Computed values

Crystal, Space group, System, measured, Functional, Remark, Cell volume per atom [A^3/atom]
Li7TaO6, "R3, no. 146", -, -, PET-OMat-S+D3(BJ) (machine-learned potential), -, 9.0
C6H6BrN, "P2_1/m, no. 11", external pressure of 3 GPa, "C6H6BrN (P21/m) at ambient pressure: volume = 11.43 Å³/atom (120 K, diffraction)", rVV10, -, 9.4
GeSb4S7, "P-3m1, no. 164", +0.75% (0001) biaxial strain, -, rev-vdW-DF2, -, 23.7
TiMoSe2Te2, "C2/m, no. 12", -, -, vdW-DF2, -, 27.4
Ba3NbO5, "Immm, no. 71", -, -, PBEsol, -, 17.1
K4AuCuAsP, Cm, at 2 GPa, -, N12, -, 25.4
Rb3BiAs6Se12, P-3, -, -, HSE06, -, 32.7
beta-Ge3N4, P63/m, -, -, r²SCAN, -, 12.4
VCu8, I4/mmm, -, -, PBEsol, not the ground state, 11.7
C10H4Br4N2, "Cc, no. 9", external pressure of 2 GPa, "C10H4Br4N2 (Cc) at ambient pressure: volume = 15.21 Å³/atom (110 K, diffraction)", PET-MAD-S 1.6+D3(BJ) (machine-learned potential), -, 13.4
Zn2LiGaSe4, "Amm2, no. 38", -, -, r²SCAN, -, 22.9
CoAgAu5, R3m, spins alternating (11-20) planes, -, PBEsol, -, 16.1
Ti3Mo4, I4/mmm, +0.8% biaxial strain in the (001) plane, -, PBEsol, -, 15.7
SnSi7C3Ge5, "R3m, no. 160", -, -, HSE06, -, 17.7
In4NPAs2, "P3m1, no. 156", external pressure of 1 GPa, -, r²SCAN, -, 24.0
TiAg6Al6, "Immm, no. 71", -, -, r²SCAN, -, 17.1
Nb2MoO6, "P-31m, no. 162", -, -, MACE-MPA-0 (machine-learned potential), -, 12.5
AgBC4N4, "P-43m, no. 215", +1.6% (001) biaxial strain, -, PET-OMat-S (machine-learned potential), -, 19.2
Sc3Sn, "Pm-3m, no. 221", -, -, MACE-MPA-0 (machine-learned potential), -, 23.3
HfNbSiGe, "P2_1/m, no. 11", -, -, optB88-vdW, -, 17.2
Ag2AuIn4, C2/m, -, -, MS-PBEl, -, 22.9
Mg4IrPtIn2, "P-6m2, no. 187", -, -, optB88-vdW, -, 20.0
α-Bi2O3, -, -, volume = 16.47 Å³/atom (diffraction), PBEsol, -, 16.2
CSe2, "P6_3/mmc, no. 194", external pressure of 4 GPa, -, r2SCAN+rVV10, -, 15.3